Computed values

Ba₂AlTaO₆ (barium aluminum tantalate) [Fm-3m]
functional: MACE-MPA-0+D3(BJ) (machine-learned potential)
remark: without LO-TO splitting
highest-frequency Γ mode without LO–TO splitting: 762 cm-1

Al₃P₂As [P3m1], ε_biax = -0.8% in the (0001) plane
functional: PBEsol
volume: 21.0 Å³/atom

Na₂H₂OS [Pm]
functional: PBEsol
calculated band-gap energy: 2.91 eV

diamond (carbon)
functional: PBEsol+D3(BJ)
remark: without LO-TO splitting
highest-frequency Γ mode without LO–TO splitting: 1320 cm-1
lab value: highest zone-centre phonon 1333 cm⁻¹ (diamond, single crystal, confocal micro-Raman)